DFT results

With PET-MAD-S 1.6+D3(BJ) (machine-learned potential), we obtain for YLu₂N₃ in Immm a volume of 14 A^3/atom. With DFT-PBE, we obtain for B20 manganese silicide a volume of 12 A^3/atom. As measured, MnSi (P213) has a volume of 11.82 Å³/atom (diffraction). With DFT-PBEsol, we obtain for hexagonal cesium cadmium tribromide a volume of 34 A^3/atom. Experimentally, CsCdBr3 (P63mc) has a volume of 34.87 Å³/atom (293 K, diffraction). Calculations on GaAlO3 in R-3 with DFT-PBE yield a volume of 9 A^3/atom. With DFT-PBEsol, we obtain for Cs₄H₄Se₃SO₁₆ in P1 a volume of 17 A^3/atom. With MACE-MPA-0 (machine-learned potential), we obtain for CeTe in Pm-3m a volume of 29 A^3/atom. When CeTe (Fm-3m) is measured, the volume is 31.95 Å³/atom (diffraction). With GFN1-xTB (tight binding), we obtain for ordered Al₀.₇₅In₀.₂₅P₀.₇₅As₀.₂₅ in Amm2 a volume of 23 A^3/atom. Calculations on Zr₂LaNaO₆ in Imm2 with DFT-r2SCAN yield a volume of 14 A^3/atom. With PET-OMat-S (machine-learned potential), we obtain for In2GaN3 in Cm a volume of 15 A^3/atom. Calculations on ReSTe in F4̄3m with DFT-PBEsol yield a volume of 21 A^3/atom. In the lab, it shows a volume of 21.19 Å³/atom (diffraction). Calculations on PbSn3O8 in Cmmm with SevenNet-0+D3(BJ) (machine-learned potential) yield a volume of 13 A^3/atom. With DFT-PBE, we obtain for Nb₃Na₂KS₉ in P3m1 a volume of 24 A^3/atom.